At the PBE+D3(BJ) level, a (010)-oriented surface of In2AlP3 (Imm2) (film 18.2 angstroms in thickness) (remark: doubtful: it includes the strain energy of another functional's geometry) shows a surface formation energy of 0.88 J m⁻². Measurements on AlN (F-43m) find a smallest direct gap of 5.93 eV (film, spectroscopic ellipsometry). At the HSE06@PBE level, a (110)-oriented surface of 3C-AlN (film 9.3 angstroms in thickness) shows a calculated lowest direct band-gap energy E_dir of 4.206 eV. According to DFT (LDA), a sheet of HfTe2 (P-3m1) (4 layers) has a DOS within ~0.2 eV of EF of 0.290 states/eV per atom. At the DFT (LDA) level, Au4PbSiP4 (Amm2) shows a DOS within ~0.4 eV of EF of 0.297 states/eV per atom. At the DFT-PBE level, a Pd_Au^{0} center in PdAu (R-3m) (biaxially strained by -0.5% in the (0001) plane ({111} in cubic notation), cell of 32 atoms, palladium-rich conditions) (remark: doubtful: it includes the strain energy of another functional's geometry) shows a formation energy of -0.06 eV. Experimentally, AuBe (P213) has a volume of 12.71 Å³/atom (diffraction). According to r2SCAN+D3(BJ)-ATM, AuBe (P213) has a V/N of 12.8 Å3/atom. According to DFT-PBE, a Ga_Ge center in ordered Ge0.125Si0.875 (P-43m) (doped with 25% gallium) has a calculated max. energy gap near EF of 0.403 eV and a calculated gap between the highest occupied and lowest unoccupied levels of 0.000 eV. According to PET-OMAD-S (machine-learned potential), a (100)-oriented surface of NaMgAs (P4/nmm) (film 10.9 angstroms in thickness) has a surface formation energy of 0.63 J m⁻². At the PBE+D3(BJ) level, the (11-20) surface of LaAgZnAs2 (P3m1) (8.6 Å film) (remark: doubtful: it includes the strain energy of another functional's geometry) shows a surface formation energy of 1.00 J m⁻². According to HSE06@PBE, the (0001) surface of beta-Ge3N4 (P63/m) (6.2 Å film) has a calculated VBM–CBM gap of 2.40 eV. At the DFT (LDA) level, SrHfBi2Sb4 (P4/mmm) shows an enthalpy of formation of -0.26 eV/atom. At the PET-OMat-S (machine-learned potential) level, a (010)-oriented surface of monoclinic Cu2GeS3 (Cc) (film 16.7 angstroms in thickness) shows a surface formation energy of 0.36 J m⁻². According to DFT-r2SCAN, a neutral Sn vacancy in a sheet of SnS2 (36-atom cell) has an ionisation energy of 6.42 eV. In the lab, ZnS (phase not stated) shows an ionisation energy of 7.5 eV (photothreshold). According to PBE0@PBE, a (10-10)-oriented surface of hexagonal ZnS (film 9.8 angstroms in thickness) has an ionisation energy of 7.17 eV. At the DFT-PBEsol level, a (001)-oriented surface of ordered Hf0.5Ti0.5O2 (C2/m) (film 12.9 angstroms in thickness) shows a mean NN distance of 1.895 angstrom, a film thickness t from the outermost nuclear positions of 11.23 angstrom and a shortest interatomic distance of 1.786 angstrom. At the revPBE+D3(BJ) level, a freestanding sheet of ZnGa2S4 (R-3m) (layer number N = 1) shows a calculated VBM–CBM gap of 1.33 eV. At the DFT-HSE06 level, ScIn3AlN5 (R3m) shows a calculated max. energy gap near EF of 1.475 eV and a calculated gap between the highest occupied and lowest unoccupied levels of 1.475 eV. In experiments on Li2SO4 (P21/c), the formation enthalpy is -343.33 kcal/mol (β). According to DFT-PBEsol, beta-Li2SO4 has an enthalpy of formation of -1.99 eV/atom. Measurements on NaCl (Fm-3m) find a surface energy of 0.3 J/m² (single crystal). At the revPBE level, the (110) surface of rock-salt NaCl (Fm-3m) (15.8 Å film) (remark: doubtful: it includes the strain energy of another functional's geometry) shows a surface formation energy of 0.24 J m⁻². At the DFT-PBE level, a (110)-oriented surface of Tl2WCl6 (Fm-3m) (film 14.2 angstroms in thickness) shows a surface formation energy of 0.05 J m⁻². According to DFT-PBE, a Si_Al center (6-fold site) in Pt2Al3 (P-3m1) (substitution level 1/18) has a cell parameter a of 4.224 angstrom, a lattice parameter c of 5.250 angstrom, an average of the 6 shortest interatomic distances from the doping site of 2.545 angstrom and a ΔV_atom/V_atom of -0.392 %. At the rev-vdW-DF2 level, a S_Se center in WMoSeTe3 (P3m1) (substitution level 1/4) shows a cell parameter a of 3.468 angstrom, a lattice parameter c of 13.78 angstrom, an average of the 3 shortest interatomic distances from the doping site of 2.443 angstrom and a ΔV_atom/V_atom of -0.710 %. At the HSEsol level, the (100) surface of PdPtS2 (P2/m) (9.2 Å film) shows a calculated lowest direct band-gap energy E_dir of 1.216 eV. According to DFT-PBE, a (11-20)-oriented surface of RbAsF6 (R-3) (film 3.9 angstroms in thickness) has a mean NN distance of 1.921 angstrom, a film thickness t from the outermost nuclear positions of 2.510 angstrom and a shortest interatomic distance of 1.772 angstrom.